Calculated properties

Formula; Space group; System; expt.; Method; Remark; Result
3C-silicon carbide; -; uniaxial strain ∥ [110]: +2.4%, transverse dimensions constant; unstrained SiC (zincblende, F-43m): electron mass 0.31 m_e; GFN1-xTB (tight binding); -; average electron effective mass 0.44 m_0
GaB2N2P; P3m1; -; -; HSE03; -; computed smallest valence-to-conduction band gap at the same k-point 2.015 eV
AlBN2; R3m; -3% biaxial strain in the (11-20) plane, other dimensions held; -; PBE0@PBE; -; computed band gap 5.04 eV
zinc-blende cadmium telluride; -; under biaxial strain of +1% in the (001) plane; unstrained CdTe (F-43m): density 5.85 g/cm³ (polycrystal, hot-pressed); PBEsol; -; "ρ_calc 5.765 g/cm³; ⟨dNN⟩ 2.821 Å; minimum first-shell distance around Te 2.821 Å; distance from Te to its farthest first-shell neighbor 2.821 Å; out-of-plane strain normal to (001) -1.358 %"
delafossite CuAlO2; R-3m; -3% biaxial strain in the (0001) plane; -; PBEsol; -; computed smallest valence-to-conduction band gap at the same k-point 2.471 eV
cubic barium fluoride; Fm-3m; at a pressure of 2.5 GPa; -; LDA (VWN); doubtful; harmonic average of the effective mass of holes over crystal directions 3.285 m_0
Nowotny–Juza lithium zinc arsenide; -; under biaxial strain of -3% in the (001) plane; -; TPSS; -; "strain-induced change in total energy 16.15 meV atom⁻¹; average in-plane normal stress (+ tensile, − compressive) -3.899 GPa"
Co₂RhAl₃; P-3m1; -; -; PBE; -; volume 12.4 Å^3/atom
B1 zirconium carbide; -; -; zone-centre TO phonon 13 THz (zone-centre optical mode, TO and LO not distinguished); PBEsol; without LO-TO splitting; highest phonon wavenumber at q = 0 (without LO–TO splitting) 442 cm⁻¹
half-Heusler hafnium nickel tin; F-43m; -; volume 18.77 Å³/atom (diffraction); PET-OMAD-S (machine-learned potential); -; volume 18.4 Å^3/atom
ordered AlP₀.₅Sb₀.₅; P-4m2; ε_[001] = -0.75%, uniaxial; -; PBEsol; -; average lateral strain 0.251 %
K; Im-3m; -; a = 5.23 Å, density 0.862 g/cm³ (at STP); PBEsol; -; "length of lattice vector a 5.217 Å; ρ_calc 0.914 g/cm³; ⟨dNN⟩ 4.518 Å; minimum first-shell distance around K 4.518 Å; distance from K to its farthest first-shell neighbor 4.518 Å"
periclase (magnesium oxide); -; [001], [110] shear strain component = +3%; unstrained MgO (Fm-3m): band gap 7.8 eV; HSE06@PBE; -; computed smallest valence-to-conduction band gap at the same k-point 6.350 eV
B2 BePd; Pm-3m; -; -; LDA; -; "mean density of states in a window of roughly ±0.2 eV centred on EF 0.400 states/eV per atom; VRH shear modulus G 75.02 GPa; VRH-averaged elastic modulus E 200.8 GPa; elastic stiffness constant C11 280.4 GPa; elastic stiffness constant C12 170.1 GPa; elastic stiffness constant C44 92.20 GPa"
PdNiSn₂; P-3m1; -; -; PBEsol; -; "product of resistivity and electron mean free path, averaged over directions 9.224 10⁻¹⁶ Ω m²; resistivity–mean free path product in the basal plane 7.433 10⁻¹⁶ Ω m²; ρ0λ along c 17.80 10⁻¹⁶ Ω m²; νH 0.345; vL (polycrystal) 4.470 km s⁻¹; shear sound speed (polycrystalline) 2.172 km s⁻¹"
dolomite (CaMgC₂O₆); -; at a pressure of 4 GPa; -; PBEsol; -; computed smallest valence-to-conduction band gap at the same k-point 5.467 eV
ZrVGe₂; P4/mmm; -; -; PBEsol; -; "ωp (basal plane) 2.997 eV; Drude ħω_p (c-axis component) 3.376 eV; product of resistivity and electron mean free path, averaged over directions 15.61 10⁻¹⁶ Ω m²; resistivity–mean free path product in the basal plane 16.97 10⁻¹⁶ Ω m²; ρ0λ along c 13.46 10⁻¹⁶ Ω m²; νH 0.368"
graphite (C); P63/mmc; at 4 GPa; C (P63/mmc) at ambient pressure: volume 8.82 Å³/atom (diffraction); GFN1-xTB (tight binding); -; volume 7.8 Å^3/atom
ordered Ga₀.₅Al₀.₅P; P-4m2; -; -; PET-OMAD-S (machine-learned potential); -; "orientation-averaged phonon thermal conductivity at 300 K 35.22 W/mK; κph(300 K) perpendicular to the c axis 39.39 W/mK; κL along the c axis at 300 K 26.88 W/mK; Tr(κL)/3 at 300 K with zero isotopic mass variance 36.06 W/mK"
half-Heusler TiCoSb; F-43m; at 2 GPa; -; AM05; doubtful: the differences between the cells may be largely numerical noise or rounding; lowest zone-centre optic mode frequency (negative when imaginary) 246.3 cm⁻¹
HfWVC₂; R3m; -; -; PBEsol; -; "resistivity–mean free path product in the basal plane 15.38 10⁻¹⁶ Ω m²; ρ0λ along c 15.50 10⁻¹⁶ Ω m²; νH 0.246; vL (polycrystal) 6.115 km s⁻¹; shear sound speed (polycrystalline) 3.550 km s⁻¹; ΘD (elastic) 515.2 K"
Ti₂NbCN₂; I4/mmm; -; -; PET-OMat-S (machine-learned potential); -; volume 10.3 Å^3/atom
fluorite-type SrCl2; Fm-3m; at 4.5 GPa; SrCl2 (Fm-3m) at ambient pressure: band gap 7.5 eV (Cl K and L2); PBE; -; computed band gap 5.47 eV
CsCl-type MgTl; -; -; -; r2SCAN; -; "mean density of states in a window of roughly ±0.2 eV centred on EF 0.342 states/eV per atom; mean Fermi velocity ⟨vF⟩ 14.52 10⁵ m/s"